First-principles data

compound  space group  system  functional  remark  result  experiment
ordered Sc0.5Al0.5N  R3m  under 3 GPa pressure  r2SCAN  without LO-TO splitting  highest zone-center phonon 722 cm-1  -
AgCaH6Rh  F-43m  +1.5% [001] uniaxial strain  HSE06  -  calculated band gap 3.35 eV  -
ordered MgSn0.5Ge0.5N2  Pmn2_1  -  HSE06  -  lowest optical phonon at the zone centre (negative if imaginary) 109.5 cm⁻¹  -
Au2BiGe2Sb  Pm  +0.5% [001] uniaxial strain  TM  -  density of states within about 0.2 eV of the Fermi level 0.456 states/eV per atom  -
AlNbZn2  P4/mmm  -  r2SCAN  -  resistivity at 300 K 7.4 μΩ cm  -
IrSeSn  P2_1/c  -  PBEsol  -  electron effective mass 2.74 m_e  -
CN3Ti4  Cmmm  -  r2SCAN  -  elastic Debye temperature 963.5 K  -
ordered Mg0.2Cd0.2Zn0.6Se  R3m  -  r2SCAN  -  hole mass (harmonic mean over directions) 0.429 m_e  -
AgAuBaSe2  Cmme  -  PBEsol  -  transverse speed of sound in a polycrystal 1.391 km/s; elastic Debye temperature 161.0 K  -
Ag4PdSr  P-6m2  -  HSE06  -  formation energy -0.30 eV/atom  -
cubic double perovskite strontium aluminum tantalate  -  -  r2SCAN+D3(BJ)-ATM  -  formation energy -3.42 eV/atom  -
C2F4Lu3Y  Cm  -  r2SCAN+D3(BJ)  doubtful: it includes the strain energy of another functional's geometry  formation energy -2.66 eV/atom  -
As2GaN2Sb3  Amm2  using the In3GaN2As2 cell parameters  PBEsol  -  density of states within about 0.2 eV of the Fermi level 0.452 states/eV per atom  -
Cu2Se  P43212  on the lattice of Cu2S  r2SCAN50  -  calculated smallest direct gap 3.756 eV  unstrained Cu2Se (fluorite, Fm-3m): band gap 1.2 eV (300 K, direct, uncertain)
Lu2ScInN4  P4/mmm  -  r2SCAN  -  volume 12.8 Å³/atom  -
Br2O2SmY  Imma  (001) biaxial strain, ε = +1%  M05-2X  -  calculated band gap 8.16 eV  -
Ruddlesden-Popper barium orthostannate  I4/mmm  (001) biaxial strain, ε = -1.6%  HSE06  -  calculated smallest direct gap 4.841 eV  -
NiSi3VZr  Amm2  -  PBEsol  -  bulk modulus 152 GPa  -
zirconium monogermanide  Cmcm  -  r2SCAN  -  lowest optical phonon at the zone centre (negative if imaginary) 103.3 cm⁻¹  -
As4Se5  P2_1/m  using the As4S5 cell parameters  HSE06+D3(BJ)  -  calculated band gap 1.34 eV  -
K2AgSb  Cmcm  -1.5% uniaxial strain along [100]  r2SCAN+SOC  -  volume 33.8 Å³/atom  unstrained K2AgSb (C2221): volume 33.97 Å³/atom (diffraction)
ordered Cs0.5K0.5MgSb  P4mm  -  LDA  -  calculated band gap 0.97 eV  -
B2Fe2In  Cmmm  -  vdW-DF  -  density of states within about 0.4 eV of the Fermi level 0.439 states/eV per atom; largest spin moment on one atom 1.196 μB  -
GeSi2VW2  Cmmm  -  MACE-MPA-0 (machine-learned potential)  without LO-TO splitting  highest zone-center phonon 344 cm-1  -
Cl6KMgP  P312  -  PBEsol  -  shear modulus (Hill average) 8.24 GPa; Young's modulus (Hill average) 21.51 GPa; elastic constant C11 40.59 GPa; elastic constant C12 18.87 GPa; elastic constant C13 11.80 GPa  -
LaRhZnGe2  I-4m2  -  HISS+SOC  -  density of states within about 0.2 eV of the Fermi level 0.349 states/eV per atom  -
GePtSi  F-43m  -  HSEsol  -  volume 16.5 Å³/atom  -
Co3PtSi4  R3  -  PBEsol  -  density of states within about 0.2 eV of the Fermi level 0.438 states/eV per atom; shear modulus (Hill average) 88.20 GPa; Young's modulus (Hill average) 235.1 GPa; elastic constant C11 351.9 GPa; elastic constant C12 172.6 GPa; elastic constant C13 170.0 GPa  -
perovskite gadolinium scandate  -  +3% [100] uniaxial strain  HSE06  -  largest spin moment on one atom 6.931 μB; energy relative to the unstrained cell 8.509 meV/atom; uniaxial stress, positive in tension 7.283 GPa  -
AsCa2MgSb  Cmc2_1  -  PET-OMAD-S (machine-learned potential)  -  shear modulus (Hill average) 28.42 GPa; Young's modulus (Hill average) 69.30 GPa; Poisson's ratio (Hill average) 0.219; longitudinal speed of sound in a polycrystal 4.562 km/s; transverse speed of sound in a polycrystal 2.735 km/s; elastic Debye temperature 302.8 K  -
Al4As3N  Amm2  -  HSEsol  without LO-TO splitting  highest zone-center phonon 570 cm-1  -
Pb5Si2Sn  I-4  -  PET-OMAD-S (machine-learned potential)  -  elastic constant C44 21.84 GPa; Poisson's ratio (Hill average) 0.311; longitudinal speed of sound in a polycrystal 2.821 km/s; transverse speed of sound in a polycrystal 1.477 km/s; elastic Debye temperature 151.3 K  -